{"compound": "HfSSe", "system": "2D sheet, bilayer, one layer rotated by 180°, Se directly above Hf", "method": "r2SCAN+D3(BJ)", "lattice constant a [Å]": 3.686, "mean distance to the nearest neighbour [Å]": 2.579, "height between the outermost atoms [Å]": 9.121, "spacing of the two layers' centres [Å]": 6.138}
{"compound": "TaMoIrRh", "space_group": "Pmmm, orthorhombic", "method": "DFT (r2SCAN)", "lattice constant a [Å]": 3.887, "lattice constant b [Å]": 3.931, "lattice constant c [Å]": 3.965, "density [g/cm³]": 15.68, "mean distance to the nearest neighbour [Å]": 2.764, "mean distance from Ir to its 12 nearest neighbours [Å]": 2.777}
{"compound": "AuF2", "space_group": "Immm, orthorhombic", "method": "r2SCAN+D3(BJ)", "lattice constant a [Å]": 3.448, "density [g/cm³]": 8.296, "mean distance to the nearest neighbour [Å]": 2.112, "mean distance from Au to its 4 nearest neighbours [Å]": 2.112}
{"compound": "CoSe", "system": "2D sheet", "method": "r2SCAN+rVV10", "lattice constant a [Å]": 3.688, "mean distance to the nearest neighbour [Å]": 2.263, "height between the outermost atoms [Å]": 3.047}
{"compound": "NbAs2", "space_group": "C2/m", "method": "DFT (r2SCAN)", "lattice constant a [Å]": 9.375, "lattice constant b [Å]": 3.416, "lattice constant c [Å]": 7.841, "density [g/cm³]": 7.376, "mean distance to the nearest neighbour [Å]": 2.610, "β of the conventional cell [°]": 119.5, "expt.": "a = 9.356, c = 7.797 Å (monoclinic C12/m1, powder XRD, on the paper's own axes), density = 7.41 g/cm³ (monoclinic)"}
{"compound": "NiAs-type SnCu", "space_group": "P63/mmc", "method": "DFT (r2SCAN)", "lattice constant a [Å]": 4.143, "lattice constant c [Å]": 5.004, "density [g/cm³]": 8.135, "mean distance to the nearest neighbour [Å]": 2.601, "mean distance from Sn to its 6 nearest neighbours [Å]": 2.700, "expt.": "a = 4.198, c = 5.096 Å (NiAs type, 298 K)"}
{"compound": "ErIrSi3", "space_group": "I4mm", "method": "DFT-PBEsol", "lattice constant a [Å]": 4.134, "lattice constant c [Å]": 9.797, "density [g/cm³]": 8.800, "mean distance to the nearest neighbour [Å]": 2.472, "mean distance from Si to its 4 nearest neighbours [Å]": 2.456}
{"compound": "ZnGa2Se4", "space_group": "P-42m, tetragonal", "method": "hybrid DFT (HSE06)", "lattice constant a [Å]": 5.468, "lattice constant c [Å]": 5.659, "density [g/cm³]": 5.109, "mean distance to the nearest neighbour [Å]": 2.435, "mean distance from Se to its 3 nearest neighbours [Å]": 2.443, "expt.": "ZnGa2Se4 (phase not stated): density = 5.21 g/cm³ (defect chalcopyrite structure uncertain)"}
{"compound": "WVS4", "space_group": "Cmm2, orthorhombic", "method": "r2SCAN+D3(BJ)", "lattice constant a [Å]": 3.177, "lattice constant b [Å]": 12.11, "lattice constant c [Å]": 5.491, "density [g/cm³]": 5.705, "mean distance to the nearest neighbour [Å]": 2.357, "mean distance from V to its 6 nearest neighbours [Å]": 2.351}
{"compound": "SnZnS2", "system": "2D sheet, 2L, θ = 0°, S-over-hollow registry", "method": "r2SCAN+rVV10", "lattice constant a [Å]": 3.795, "mean distance to the nearest neighbour [Å]": 2.429, "height between the outermost atoms [Å]": 12.41, "spacing of the two layers' centres [Å]": 7.841}
{"compound": "Cs2PdSb2", "space_group": "Cmcm, orthorhombic", "method": "hybrid DFT (HSE06)", "lattice constant a [Å]": 7.729, "lattice constant b [Å]": 15.29, "lattice constant c [Å]": 6.838, "density [g/cm³]": 5.060, "mean distance to the nearest neighbour [Å]": 3.085, "mean distance from Sb to its 3 nearest neighbours [Å]": 2.703}
{"compound": "YCrO4", "space_group": "I41/amd, tetragonal", "method": "DFT (r2SCAN)", "lattice constant a [Å]": 7.129, "lattice constant c [Å]": 6.260, "density [g/cm³]": 4.278, "mean distance to the nearest neighbour [Å]": 1.805, "mean distance from Y to its 8 nearest neighbours [Å]": 2.364, "expt.": "a = 7.089, c = 6.281 Å (zircon, 300 K, powder XRD)"}
{"compound": "SrO2", "space_group": "C2/c", "method": "hybrid DFT (HSE06)", "lattice constant a [Å]": 7.156, "lattice constant b [Å]": 3.876, "lattice constant c [Å]": 7.441, "density [g/cm³]": 4.345, "mean distance to the nearest neighbour [Å]": 1.835, "β of the conventional cell [°]": 117.6, "expt.": "SrO2 (I4/mmm): density = 4.78 g/cm³"}
{"compound": "SrNiCuSi", "space_group": "P63mc, hexagonal", "method": "DFT (r2SCAN)", "lattice constant a [Å]": 4.060, "lattice constant c [Å]": 10.60, "density [g/cm³]": 5.222, "mean distance to the nearest neighbour [Å]": 2.526, "mean distance from Si to its 6 nearest neighbours [Å]": 2.375}
{"compound": "chalcopyrite CuGaS2", "space_group": "I-42d, tetragonal", "method": "hybrid DFT (HSE06)", "lattice constant a [Å]": 5.362, "lattice constant c [Å]": 10.53, "density [g/cm³]": 4.332, "mean distance to the nearest neighbour [Å]": 2.299, "mean distance from Ga to its 4 nearest neighbours [Å]": 2.291, "expt.": "a = 5.351, c = 10.484 Å (chalcopyrite, single crystal, X-ray diffraction), density = 4.35 g/cm³ (chalcopyrite)"}
{"compound": "VSe2", "space_group": "P-3m1, trigonal", "method": "rev-vdW-DF2", "remark": "not the ground state; doubtful", "lattice constant a [Å]": 3.321, "lattice constant c [Å]": 6.159, "density [g/cm³]": 5.896, "mean distance to the nearest neighbour [Å]": 2.481, "mean distance from Se to its 3 nearest neighbours [Å]": 2.481, "expt.": "a = 3.352, c = 6.104 Å (octahedral, metal-rich sample)"}
{"compound": "BaLi2Ga", "space_group": "R-3m, rhombohedral", "method": "DFT (r2SCAN)", "lattice constant a [Å]": 4.685, "lattice constant c [Å]": 17.06, "density [g/cm³]": 3.394, "mean distance to the nearest neighbour [Å]": 2.871, "mean distance from Li to its 6 nearest neighbours [Å]": 2.787}
{"compound": "UCo4Sn", "space_group": "F-43m, cubic", "method": "DFT-PBEsol", "lattice constant a [Å]": 6.859, "density [g/cm³]": 12.20, "mean distance to the nearest neighbour [Å]": 2.542, "mean distance from Co to its 6 nearest neighbours [Å]": 2.425}
{"compound": "Ba2CaMgCd2Sb2As2", "space_group": "Cm, monoclinic", "method": "hybrid DFT (HSE06)", "lattice constant a [Å]": 18.54, "lattice constant b [Å]": 4.510, "lattice constant c [Å]": 7.134, "density [g/cm³]": 5.329, "mean distance to the nearest neighbour [Å]": 2.953, "β of the conventional cell [°]": 90.51}
{"compound": "CdZn5S6", "space_group": "R3, rhombohedral", "method": "DFT (r2SCAN)", "lattice constant a [Å]": 6.693, "lattice constant c [Å]": 18.98, "density [g/cm³]": 4.274, "mean distance to the nearest neighbour [Å]": 2.348, "mean distance from S to its 4 nearest neighbours [Å]": 2.371}
{"compound": "A15 Cr3Pt", "space_group": "Pm-3n, cubic", "method": "DFT-PBEsol", "lattice constant a [Å]": 4.617, "density [g/cm³]": 11.85, "mean distance to the nearest neighbour [Å]": 2.376, "mean distance from Pt to its 12 nearest neighbours [Å]": 2.581, "expt.": "a = 4.706 Å (A15)"}
{"compound": "MnCoZn2", "space_group": "P4/mmm, tetragonal", "method": "DFT-PBEsol", "lattice constant a [Å]": 3.616, "lattice constant c [Å]": 3.738, "density [g/cm³]": 8.309, "mean distance to the nearest neighbour [Å]": 2.557, "mean distance from Co to its 12 nearest neighbours [Å]": 2.586}
{"compound": "LuTaN2", "space_group": "P63/mmc, hexagonal", "method": "DFT (r2SCAN)", "lattice constant a [Å]": 3.138, "lattice constant c [Å]": 10.91, "density [g/cm³]": 13.71, "mean distance to the nearest neighbour [Å]": 2.254, "mean distance from Lu to its 6 nearest neighbours [Å]": 2.296}
{"compound": "Co3Ni", "space_group": "C2/m, monoclinic", "method": "DFT-PBEsol", "lattice constant a [Å]": 8.118, "lattice constant b [Å]": 2.438, "lattice constant c [Å]": 4.249, "density [g/cm³]": 9.442, "mean distance to the nearest neighbour [Å]": 2.438, "β of the conventional cell [°]": 99.91}
{"compound": "CrIr3", "space_group": "Pm-3m, cubic", "method": "DFT-PBEsol", "lattice constant a [Å]": 3.779, "density [g/cm³]": 19.35, "mean distance to the nearest neighbour [Å]": 2.672, "mean distance from Cr to its 12 nearest neighbours [Å]": 2.672, "expt.": "a = 3.801 Å (α', ordered Cu3Au type)"}
{"compound": "Ca2Ni3CuSi2", "space_group": "P3m1", "method": "DFT (r2SCAN)", "lattice constant a [Å]": 3.981, "lattice constant c [Å]": 9.896, "density [g/cm³]": 4.595, "mean distance to the nearest neighbour [Å]": 2.450, "mean distance from Si to its 6 nearest neighbours [Å]": 2.335}
{"compound": "InSb2Te4", "system": "2D sheet, double layer, interlayer rotation 180°, Te–Te eclipsed across the interface", "method": "r2SCAN+D3(BJ)", "lattice constant a [Å]": 4.285, "mean distance to the nearest neighbour [Å]": 3.027, "height between the outermost atoms [Å]": 25.83, "spacing of the two layers' centres [Å]": 14.84}
{"compound": "Ti4CrWGa4", "space_group": "P4/m, tetragonal", "method": "DFT-PBEsol", "lattice constant a [Å]": 6.714, "lattice constant c [Å]": 3.398, "density [g/cm³]": 7.656, "mean distance to the nearest neighbour [Å]": 2.529, "mean distance from Ga to its 9 nearest neighbours [Å]": 2.612}
{"compound": "CsTbS2", "space_group": "R-3m", "method": "DFT-PBEsol", "lattice constant a [Å]": 4.061, "lattice constant c [Å]": 23.76, "density [g/cm³]": 5.227, "mean distance to the nearest neighbour [Å]": 2.926, "mean distance from Tb to its 6 nearest neighbours [Å]": 2.757, "expt.": "a = 4.102, c = 24.004 Å"}
{"compound": "BSe", "system": "2D sheet, double layer, interlayer rotation 180°, Se–Se eclipsed across the interface", "method": "HSE06+D3", "lattice constant a [Å]": 3.218, "mean distance to the nearest neighbour [Å]": 1.894, "height between the outermost atoms [Å]": 11.28, "spacing of the two layers' centres [Å]": 7.715}
{"compound": "SrH2S2", "system": "2D sheet, bilayer, one layer rotated by 180°, H directly above S", "method": "HSE06+D3", "lattice constant a [Å]": 4.642, "height between the outermost atoms [Å]": 11.61, "spacing of the two layers' centres [Å]": 6.202}
{"compound": "Ta2GaC", "space_group": "R3m, rhombohedral", "method": "DFT (r2SCAN)", "lattice constant a [Å]": 3.089, "lattice constant c [Å]": 20.59, "density [g/cm³]": 12.99, "mean distance to the nearest neighbour [Å]": 2.334, "mean distance from Ta to its 3 nearest neighbours [Å]": 2.180, "expt.": "Ta2GaC (P63/mmc): density = 13.05 g/cm³ (theoretical density from lattice parameters)"}